Computed values

Compound & Space group & System & Functional & Volume per atom [A^3/atom] & observed \\
\hline
Ag₆GeSO₈ & I4₁/amd & ε_biax = +1% in the (001) plane & DFT-r2SCAN & 14.0 & unstrained Ag6GeSO8 (I41/amd): volume = 14.42 Å³/atom (diffraction) \\
BaPbHf₂O₆ & Fm3̄m & - & DFT-HSE06 & 14.3 & - \\
In3Ga4P4As3 & R3m & - & SevenNet-l3i5 (machine-learned potential) & 24.5 & - \\
H₄Hg₂N₂BrCl & Pmm2 & ε_biax = +2.4% in the (001) plane & DFT-HSE06 & 16.8 & - \\
NbNi & P4/mmm & - & AM05 & 13.7 & - \\
μ-Nb₇Co₆ & - & - & DFT-PBEsol & 13.8 & - \\
InB₆As₃Sb₄ & R3m & - & DFT-PBEsol & 18.0 & - \\
Lu₄AsTe₃ & Cmmm & pressure: 0.5 GPa & DFT-r2SCAN & 26.3 & - \\
Mg₅ZnSTe₅ & P3m1 & - & DFT-PBEsol & 30.5 & - \\
RbCuInF₆ & P312 & - & DFT-r2SCAN & 17.6 & - \\
BeAg₂GeSe₄ & C2 & - & MACE-MPA-0 (machine-learned potential) & 23.6 & - \\
SnGe₃Te₄ & Pmmm & - & PET-MAD-S 1.6 (machine-learned potential) & 28.1 & - \\